* trigonal Au2CuIn3Sn6 in P3m1, No. 156: GGA-PBEsol density of states within about 0.4 eV of the Fermi energy 0.444 states/eV per atom
* MoNbS4, sheet, on the lattice of MoVS4: GGA-PBEsol average nearest-neighbor distance 2.396 Å, out-of-plane distance between the outermost atoms 3.185 Å, avg. NN distance at the Nb site (6 neighbors) 2.422 Å
* hexagonal LaFe3Si2 in P6/mmm, No. 191, magnetic moments reversed on every other (0001) plane: GGA-PBE a-axis length 5.304 Å, c-axis length 3.702 Å, mass density 6.676 g/cm3, average nearest-neighbor distance 2.512 Å
* rhombohedral BiSbTe3 in R3m, No. 160: SevenNet-l3i5+D3(BJ) (machine-learned potential) bulk modulus 37 GPa
* InGa3Al2N6 in Cm, +2% uniaxial strain along [010]: r2SCAN meta-GGA harmonic average of the effective mass of holes over crystal directions 0.529 m_e, ΔE vs. the undeformed cell 3.999 meV/atom, longitudinal stress in uniaxial tension (+) or compression (−) 5.434 GPa
* low quartz (silica), (0001) in-plane biaxial strain of +2%: GGA-PBEsol ΔE vs. the undeformed cell 1.629 meV/atom, direction-averaged in-plane stress σip (positive for tension) 1.380 GPa
* cubic diamond (carbon), (001) in-plane biaxial strain of -0.5%: PBE+D4 total (electronic + ionic) dielectric constant 5.8 [observed: C (diamond, Fd-3m): static permittivity 5.5 (undoped)]
* monoclinic In2GaAlO6 in Cm, No. 8: GGA-PBEsol electron effective mass 0.21 m_e
* orthorhombic MgFe5O8 in Imm2, No. 44: PBE+U a-axis length 6.073 Å, lattice constant b 6.077 Å, c-axis length 8.534 Å
* trigonal titanium dioxide in P3_221, No. 154, +1.6% (0001) biaxial strain, out-of-plane dimension fixed: PW91 ΔE vs. the undeformed cell 5.009 meV/atom, direction-averaged in-plane stress σip (positive for tension) 2.485 GPa
* monoclinic LaLuY2O6 in Pm, No. 6: LAK electron effective mass 1.21 m_e
* ScInN2 in P-6m2: SCAN electron effective mass 0.13 m_e
* rhombohedral InBNP in R3m, No. 160: r2SCAN meta-GGA (remark: doubtful: it includes the strain energy of another functional's geometry) formation energy -0.28 eV atom⁻¹
* cuprite (cuprous oxide), (001) in-plane biaxial strain of +0.8%: RPBE calculated energy gap 0.31 eV [observed: unstrained Cu2O (cuprite, Pn-3m): band gap 2.0 eV]
* trigonal V2STe2 in P3m1, No. 156: r2SCAN meta-GGA (remark: doubtful: the cells may be in different spin or electronic states, so their differences needn't come from the stated change) density of states within about 0.4 eV of the Fermi energy 0.577 states/eV per atom, highest spin moment of any atom 1.949 μB
* tetragonal zirconium silicate in P-42_1m, No. 113: r²SCAN+D3(BJ)-ATM V/N 10.1 Å3/atom [observed: ZrSiO4 (I41/amd): volume 10.88 Å³/atom (diffraction)]
* tetragonal AgAsO2 in P4mm, No. 99: DFT-LDA (remark: doubtful) density of states within about 0.2 eV of the Fermi energy 0.149 states/eV per atom
* monoclinic W3Mo5N8 in C2/m, No. 12, +2% strain applied along the [001] axis: GGA-PBEsol density of states within about 0.4 eV of the Fermi energy 0.445 states/eV per atom, ΔE vs. the undeformed cell 5.742 meV/atom, longitudinal stress in uniaxial tension (+) or compression (−) 9.486 GPa
* alpha-titanium in P6_3/mmc, No. 194, +5.4% shear deformation between [0001] and [1-100]: GGA-PBEsol (remark: doubtful: differences from other cells or methods may come from unequal k-meshes, smearings or other settings; without LO-TO splitting) ω_max(Γ) 197 cm^-1
* orthorhombic TiTaWMo in Cmm2, No. 35, (010) in-plane biaxial strain of -1.6%: DFT-LDA largest Ta–ligand distance in the first coordination shell 2.780 Å, lattice strain Δd/d0 of the (010) planes 1.889 %
* orthorhombic Nd3Co2Ge3 in Cmcm, No. 63: GGA-PBE formation energy -0.62 eV atom⁻¹
* orthorhombic Cu6SnSb in Pmm2, No. 25: GGA-PBE density of states within about 0.2 eV of the Fermi energy 0.221 states/eV per atom
* monoclinic Pb2SO5 in C2/m, No. 12: HSE06 hybrid DFT calculated energy gap 4.38 eV
* Cd2SSe in C2: GGA-PBEsol V/N 26.5 Å3/atom
* tetragonal thorium digermanide in I4_1/amd, No. 141, (001) in-plane biaxial strain of -1.5%: r2SCAN meta-GGA a-axis length 3.978 Å, c-axis length 17.17 Å, mass density 9.220 g/cm3, average nearest-neighbor distance 2.712 Å, shortest bond length from Ge to its first coordination sphere 2.499 Å, largest Ge–ligand distance in the first coordination shell 2.780 Å [observed: unstrained ThGe2 (orthorhombic): density 8.64 g/cm³; unstrained ThGe2 (α, I41/amd): a = 4.141, c = 14.22 Å (x-ray diffraction)]
* SnSi4Ge5 in I-4: DFT-LDA (remark: without LO-TO splitting) ω_max(Γ) 406 cm^-1
* orthorhombic Fe2PtNi in Cmmm, No. 65, ε = -3% along [001], all other strain components zero: GGA-PBEsol net magnetic moment μ 1.61 μB per atom
* rhombohedral GaScO3 in R3c, No. 161: GGA-PBE a-axis length 5.229 Å, c-axis length 13.96 Å, mass density 4.902 g/cm3, average nearest-neighbor distance 1.980 Å, shortest bond length from O to its first coordination sphere 1.954 Å, largest O–ligand distance in the first coordination shell 2.186 Å
* tetragonal K3Fe2F7 in I4/mmm, No. 139: r2SCAN meta-GGA highest spin moment of any atom 3.670 μB
* monoclinic ScInAl2N4 in Pm, No. 6, (100) in-plane biaxial strain of +1%: SCAN calculated energy gap 2.49 eV
* SnGe6C in Pm: MACE-MPA-0 (machine-learned potential) V/N 21.4 Å3/atom
* sellaite (magnesium fluoride): PBE0 calculated minimum direct energy gap 9.977 eV [observed: band gap 12.4 eV (reflectance)]